Computed values

[PET-OMat-S (machine-learned potential)] Ti2Co2Pd (P4/mbm, no. 127), (100) slab, film 13.5 angstroms in thickness: E_surf = 1.96 J/m²
[hybrid DFT (HSE06)] HfMoO4 (Cmmm, no. 65), (100) slab, film 10.0 angstroms in thickness: density of electronic states g(E) within roughly 0.2 eV on either side of the Fermi level = 0.092 states/eV per atom, spin polarisation near the Fermi level = 99.91 %, maximum site-projected spin moment = 1.544 μ_B
[HSE12s] TiAuAl (P63/mmc), (11-20) surface, 6.6 Å film: density of electronic states g(E) within roughly 0.2 eV on either side of the Fermi level = 0.766 states/eV per atom
[SevenNet-l3i5 (machine-learned potential)] Hf2Zr4PtAu3Ni2Al6 (Cm, no. 8): bulk elastic modulus = 130 GPa
[MACE-MPA-0 (machine-learned potential)] Sr2Pd2Ga (Immm, no. 71), (100) slab, film 8.6 angstroms in thickness: E_surf = 0.66 J/m²
[hybrid DFT (HSE06)] MgCdZnTe3 (Cm, no. 8), (010) slab, film 8.9 angstroms in thickness: ionization potential = 5.98 eV
[DFT (r2SCAN)] CaAuMgZnGa (C2, no. 5): bulk elastic modulus = 60 GPa
[DFT (r2SCAN)] Pt4Cu2InGa (I4/mmm, no. 139): calculated Eg = 0.00 eV
[HSE12s] TaNb3Ru4 (P4/mmm, no. 123), (110) slab, film 4.3 angstroms in thickness: density of electronic states g(E) within roughly 0.2 eV on either side of the Fermi level = 0.747 states/eV per atom
[WC] TiO2 (Pnma, no. 62), (001) slab, film 9.0 angstroms in thickness: ionization potential = 6.57 eV [experiment: TiO2 (P42/mnm): ionisation energy = 7.57 eV (single crystal, (001) face, UPS work function plus XPS valence-band edge)]
[hybrid DFT (HSE06)] MgCd2S3 (Cmc2_1, no. 36): volume = 24.5 Å^3/atom
[DFT (LDA)] L21 Zr2TiAl: density of electronic states g(E) within roughly 0.2 eV on either side of the Fermi level = 1.481 states/eV per atom, mean magnitude of the group velocity on the Fermi surface = 1.871 10⁵ m/s, spin polarisation near the Fermi level = 13.57 %, maximum site-projected spin moment = 0.639 μ_B
[MACE-MPA-0 (machine-learned potential)] Sc6HfZrO12 (Pm, no. 6): transverse wave speed cT in a polycrystalline solid = 3.795 km s⁻¹, θD from elastic constants = 564.0 K
[optB88-vdW] TaMo2Se2Te4 (P3m1), neutral Te vacancy (site 4 of 4), 36-atom cell, from the pure elements (remark: doubtful: it includes the strain energy of another functional's geometry): defect formation energy = 2.30 eV
[PBEsol+D3] anti-K2NiF4-type K4OBr2, (100) slab, film 12.8 angstroms in thickness: ionization potential = 2.19 eV
[DFT (r2SCAN)] Pt3Ni (R-3m), (11-20) surface, 6.8 Å film: spin polarisation near the Fermi level = 5.05 %, maximum site-projected spin moment = 1.278 μ_B